{"formula": "monoclinic Ba₇C₃N₆F₈", "sg": "C2/m", "xc": "DFT-r2SCAN", "volume [Å³ per atom]": 17.7}
{"formula": "trigonal ZnSrAsH", "sg": "P3m1", "xc": "DFT-HSE06", "volume [Å³ per atom]": 18.7}
{"formula": "MgIn2S4", "sg": "Fd-3m", "xc": "DFT-r2SCAN", "volume [Å³ per atom]": 22.5, "experiment": "volume 21.80 Å³/atom (diffraction)"}
{"formula": "rhombohedral Zr₂NSe₂", "sg": "R3̄m", "xc": "DFT-r2SCAN", "volume [Å³ per atom]": 19.6}
{"formula": "rhombohedral InSbSe₃", "sg": "R3m", "xc": "DFT-r2SCAN", "volume [Å³ per atom]": 27.4}
{"formula": "monoclinic ZrO₅C₄", "sg": "Pm", "xc": "r2SCAN+rVV10", "volume [Å³ per atom]": 14.6}
{"formula": "monoclinic Co₂Cd₃O₆", "sg": "C2/m", "xc": "DFT-r2SCAN", "volume [Å³ per atom]": 12.0}
{"formula": "hexagonal ordered CaMg₁.₅Hg₁.₅", "sg": "P6₃/mcm", "case": "no spin", "xc": "DFT-r2SCAN", "volume [Å³ per atom]": 26.9}
{"formula": "cubic NiSiP", "sg": "P2₁3", "xc": "DFT-r2SCAN", "volume [Å³ per atom]": 14.0}
{"formula": "tetragonal AlLa₂CaN", "sg": "P4/mmm", "xc": "DFT-r2SCAN", "volume [Å³ per atom]": 25.6}
{"formula": "tetragonal PtPdMg₂", "sg": "I4/mmm", "xc": "DFT-PBEsol", "volume [Å³ per atom]": 15.4}
{"formula": "tetragonal Ga₂TeSe₄", "sg": "I4/m", "xc": "r2SCAN+rVV10", "volume [Å³ per atom]": 25.8}